DFT results

According to r2SCAN meta-GGA, a (0 0 1) slab of triclinic Mg$_{3}$Zn$_{8}$AlTe$_{12}$ in P1 has a surface energy γ of 0.29 J/m².
At the r2SCAN meta-GGA level, a (0001) slab of rhombohedral Sb$_{3}$Se$_{2}$ in R$\bar{3}$m (remark: on the Se side of (0001), next to Se) shows a ΔE‡_diss(H$_{2}$*, r²SCAN) of 0.90 eV, a r2SCAN activation energy for H$_{2}$ dissociation from the gas phase of 0.79 eV, an adsorption energy ΔE$_{ads}$ of H$_{2}$ dissociated into neighboring fragments, calculated with r2SCAN of -0.25 eV and a H$_{2}$ dissociation TS energy (r2SCAN) of 0.79 eV.
Experiment gives Ni0.75Pd0.25 (alloy, Fm-3m) a saturation moment per atom of 0.59 μB. According to r2SCAN meta-GGA, L12 Ni$_{3}$Pd has a maximum local magnetic moment of 0.88 Bohr magnetons, a saturation magnetic polarisation J$_{s}$ of 0.67 T, a modulus of the electron spin polarization P(E$_{F}$) of 78 % and a FM stabilisation energy against the most favourable competing order of 88.7 meV per magnetic atom.
At the r2SCAN meta-GGA level, CdZn3Sn4N8 in P-4 shows a mean atomic volume of 14.0 Å^3/atom.